When In<sub>2</sub>NAs (space group Pmn2<sub>1</sub>) is calculated with DFT-PBE, the frequency of the lowest Γ-point optical mode (negative values denote imaginary frequencies) is 37.03 cm^-1.
We ran PET-OMat-S (machine-learned potential) on TbN (space group Fm-3m) (-1.6% uniaxial strain along [111]) and found that its E(ε) − E(0) is 3.371 meV per atom and its applied uniaxial stress (σ > 0 for tension) is -4.435 GPa.
When GaB<sub>3</sub>N<sub>3</sub>As (space group Pmm2) is calculated with SevenNet-l3i5 (machine-learned potential) (remark: doubtful: it includes the strain energy of another functional's geometry), the formation energy from the elements is -0.20 eV per atom.
When the W-Mo compound WMo (space group Amm2) (under uniaxial strain of +1.5% in the [010] direction) is calculated with PET-OMat-S (machine-learned potential), the E(ε) − E(0) is 3.997 meV per atom and the applied uniaxial stress (σ > 0 for tension) is 5.391 GPa.
We ran PBE+U on EuAg<sub>4</sub>C<sub>4</sub> (europium silver carbide) (space group P4<sub>2</sub>/n) and found that its average volume per atom is 17.4 Å3/atom.
Experiment gives InGaO3 (P63/mmc) a volume of 11.42 Å³/atom (diffraction). When InGaO<sub>3</sub> (indium gallium oxide) (space group R32) is calculated with DFT (LDA), the average volume per atom is 10.9 Å3/atom.
When CdZn<sub>2</sub>Se<sub>3</sub> (cadmium zinc selenide) (space group P3m1) (P3m1 ordered phase, 17% dissimilar pairs) is calculated with HSE06@PBE, the calculated band gap is 1.61 eV.
We ran DFT-PBE on ScGaN<sub>2</sub> (scandium gallium nitride) (space group C2) and found that its calculated density is 5.542 g/cc, its ⟨d<sub>NN</sub>⟩ is 2.142 Å, its lattice constant a is 5.433 Å, its b lattice parameter is 9.265 Å, its lattice parameter c is 5.432 Å and its conventional-cell β is 110.2 deg.
When Sc2PCl3 (space group P4/mmm) is calculated with PW91, the formation energy from the elements is -1.69 eV per atom.
We ran DFT-PBE on a sheet of NbTe2 and found that its work function is 4.64 eV.
Experimentally, LaTaO4 (monoclinic P21/c) has a = 7.701, b = 5.561 Å (ceramic, powder XRD, on the paper's own axes). We ran DFT (r2SCAN) on monoclinic LaTaO<sub>4</sub> (under uniaxial strain of +0.5% in the [010] direction) and found that its lattice constant a is 7.662 Å, its b lattice parameter is 5.604 Å, its lattice parameter c is 7.807 Å, its calculated density is 7.758 g/cc, its ⟨d<sub>NN</sub>⟩ is 2.033 Å and its shortest O–X distance (X in the first shell) is 1.922 Å.
We ran DFT-PBEsol on PbBi<sub>2</sub>ZrO<sub>6</sub> (lead bismuth zirconium oxide) (space group Pmm2) and found that its formation energy from the elements is -1.68 eV per atom.
We ran DFT-PBE on ZrTi<sub>2</sub>N<sub>3</sub> (zirconium titanium nitride) (space group Immm) (under uniaxial strain of -2% in the [010] direction) and found that its lattice constant a is 3.107 Å, its b lattice parameter is 4.309 Å, its lattice parameter c is 9.330 Å, its calculated density is 6.088 g/cc, its ⟨d<sub>NN</sub>⟩ is 2.132 Å and its shortest Ti–X distance (X in the first shell) is 2.120 Å.
When MoSn<sub>3</sub>S<sub>8</sub> (molybdenum tin sulfide) (space group R-3m) is calculated with DFT-PBEsol (remark: not the ground state; doubtful: it includes the strain energy of another functional's geometry), the formation energy from the elements is -0.40 eV per atom.
In experiments on BaF2 (Fm-3m), the smallest direct gap is 11.0 eV (fluorite, single crystal, Γ15-Γ1 interband transition, above exciton peak, reflection spectra). When cubic BaF<sub>2</sub> is calculated with PW91, the calculated direct band gap is 6.752 eV.
When a 2D sheet of MoVS<sub>4</sub> (molybdenum vanadium sulfide) (+1.6% in-plane uniaxial strain perpendicular to the shortest lattice vector) is calculated with DFT-PBEsol, the lattice constant a is 3.125 Å, the b lattice parameter is 5.532 Å, the ⟨d<sub>NN</sub>⟩ is 2.349 Å, the thickness d from the bottommost to the topmost atom is 3.035 Å, the shortest Mo–X distance (X in the first shell) is 2.384 Å and the first-shell Mo bond distance (max.) is 2.391 Å.
When the Sr-Mn-In compound SrMnIn<sub>2</sub> (space group I4/mmm) is calculated with MACE-MPA-0 (machine-learned potential) (remark: not the ground state), the C<sub>44</sub> is 23.86 GPa, the ν<sub>H</sub> is 0.273, the longitudinal sound speed in the polycrystalline material is 3.073 km/s, the aggregate shear-wave velocity V<sub>S</sub> is 1.716 km/s and the θ<sub>D</sub>^el is 190.2 K.
We ran mBJ on KBiZr<sub>2</sub>O<sub>6</sub> (potassium bismuth zirconium oxide) (space group P4/mmm) and found that its calculated band gap is 3.21 eV.
Experimentally, unstrained H4NF (solid, P63mc) has a refractive index of 1.315 (at 589 nm). We ran DFT-PBEsol on wurtzite H<sub>4</sub>NF (+0.5% isotropic strain within the (0001) plane) and found that its ε<sub>∞</sub> (isotropic average) is 1.829, its static refractive index n(0) averaged over directions is 1.352 and its Δn (n<sub>e</sub> − n<sub>o</sub>) is 0.001.
We ran MACE-MPA-0 (machine-learned potential) on KScHf<sub>2</sub>O<sub>6</sub> (potassium scandium hafnium oxide) (space group Pmm2) and found that its average volume per atom is 14.1 Å3/atom.
We ran DFT-PBE on FeSi<sub>2</sub> (iron silicide) (space group P4/mmm) (uniaxially strained by +1.5% along [100], zero transverse strain) (remark: doubtful: differences from other cells or methods may come from unequal k-meshes, smearings or other settings; without LO-TO splitting) and found that its highest phonon wavenumber at q = 0 (without LO–TO splitting) is 533 cm^-1.
We ran DFT (LDA) on Y<sub>2</sub>ScIn<sub>3</sub>N<sub>6</sub> (yttrium scandium indium nitride) (space group C2) and found that its calculated direct band gap is 1.253 eV.
We ran r2SCAN+D4 on Mg<sub>3</sub>ZnO<sub>4</sub> (magnesium zinc oxide) (space group Cmmm) and found that its average volume per atom is 9.3 Å3/atom.
We ran DFT-PBEsol on μ-Ta<sub>6</sub>Co<sub>7</sub> and found that its calculated band gap is 0.00 eV.
When YGaAl<sub>2</sub>N<sub>4</sub> (yttrium gallium aluminum nitride) (space group P-42m) is calculated with LAK, the calculated direct band gap is 3.439 eV.
When YInO<sub>3</sub> (yttrium indium oxide) (space group R32) is calculated with DFT-PBE, the electron band mass is 0.33 mₑ.
We ran PET-OMat-S (machine-learned potential) on CrMoN2 (space group P-3m1) and found that its frequency of the lowest Γ-point optical mode (negative values denote imaginary frequencies) is -43.97 cm^-1.
When SnSrTa<sub>2</sub>O<sub>6</sub> (tin strontium tantalum oxide) (space group P4/mmm) is calculated with MACE-MPA-0 (machine-learned potential) (remark: without LO-TO splitting), the highest phonon wavenumber at q = 0 (without LO–TO splitting) is 607 cm^-1.
When Hf<sub>3</sub>ZrO<sub>8</sub> (hafnium zirconium oxide) (space group P1) (+0.75% isotropic strain within the (001) plane) is calculated with DFT-PBE, the hole effective mass m<sub>h</sub>* harmonically averaged over directions is 1.839 mₑ, the E(ε) − E(0) is 1.590 meV per atom and the ⟨σ<sub>∥</sub>⟩ (tension positive) is 3.265 GPa.
We ran PBE+U on Sr<sub>3</sub>CoGe<sub>5</sub>O<sub>14</sub> (space group P321) and found that its average volume per atom is 13.8 Å3/atom.
We ran SevenNet-0 (machine-learned potential) on LaCu<sub>2</sub>InO<sub>4</sub> (lanthanum copper indium oxide) (space group C2/m) (+2% biaxial strain parallel to (001), zero out-of-plane strain) and found that its frequency of the lowest Γ-point optical mode (negative values denote imaginary frequencies) is 77.46 cm^-1.
We ran PBE+D3(BJ) on SnPtS<sub>2</sub>Se<sub>2</sub> (space group Pm) and found that its average nearest-neighbor distance at the 6-coordinate Sn site is 2.644 Å.